Q: What does r2SCAN give for Fe5Al4Si [C2/m]?
A: The modulus of rigidity (G) is 82 GPa and the Young's modulus (Y) is 193 GPa.

Task: estimate the r2SCAN result for a neutral Hf vacancy in Sr3CaHf4O12 [Pm] (Hf-rich).
Answer: formation energy E_f 16.43 eV

Task: estimate the r2SCAN result for orthorhombic Rh5AgZn6 [Immm, no. 71].
Answer: average volume per atom 13.6 A^3/atom

Task: estimate the HSE06 result for monoclinic NaGeSbO5 [C2/c, no. 15].
Answer: total magnetic moment per atom 0.00 μB per atom

Task: estimate the r2SCAN result for triclinic ZnCo3Fe8O16 [P1, no. 1].
Answer: enthalpy of formation -1.58 eV/atom

Q: What does r2SCAN+rVV10 give for CuTeSe [P213]?
A: The incompressibility is 66 GPa.

Q: What does the study of a defect in HSE06 (with r2SCAN+rVV10's lattice and size correction) give for a thallium atom occupying a lead lattice site (Tl_Pb) in monoclinic ordered PbBr0.5Cl1.5 [C2/m, no. 12]?
A: The donor level below the CBM (HSE06) is 2.51 eV, the defect acceptor charge transition level (CTL) relative to EV from the HSE06 hybrid functional is 1.39 eV and the ionisation energy of the defect's deepest level with respect to the nearer band edge (HSE06) is 1.39 eV.

Task: estimate the r2SCAN result for triclinic V7O13 [P-1, no. 2].
Answer: mass per unit volume 4.72 g/cm3, ΔE vs. competing phases 1 meV atom⁻¹, cohesive energy per atom 6.14 eV/atom and DOS(EF) 0.26 per eV per atom

Q: What does r2SCAN give for calcioaravaipaite (Ca2PbAlF9)?
A: The average volume per atom is 13.2 A^3/atom.
Experiment gives Ca2PbAlF9 (P-1) a volume of 13.36 Å³/atom (diffraction).

Task: estimate the r2SCAN result for IrPt [R-3m].
Answer: modulus of rigidity (G) 140 GPa and Young's modulus (Y) 367 GPa

Q: What does r2SCAN give for orthorhombic Sr2CuGa3 [Fmmm, no. 69]?
A: The enthalpy of formation is -0.43 eV/atom.

Q: What does r2SCAN give for orthorhombic Bi2SeS2 [Pnma, no. 62]?
A: The total magnetic moment per atom is 0.00 μB per atom.

Q: What does r2SCAN give for Tb2Hf2O7 [Fd-3m]?
A: The incompressibility is 186 GPa.

Task: estimate the the study of a defect (r2SCAN, against HSE06's band edges, with one trapped carrier's self-interaction removed) result for a lead atom occupying a germanium lattice site (Pb_Ge) in CaGeO3 wollastonite [P-1, no. 2].
Answer: defect formation energy E_f (EF at midgap, most favorable chemical potentials) 1.81 eV

Q: What does r2SCAN+U give for Ca2CrWO6 [P-1]?
A: The average volume per atom is 11.4 A^3/atom.

Task: estimate the r2SCAN+rVV10 result for monoclinic SbAs3Te6 [Cm, no. 8].
Answer: computed smallest direct gap 0.54 eV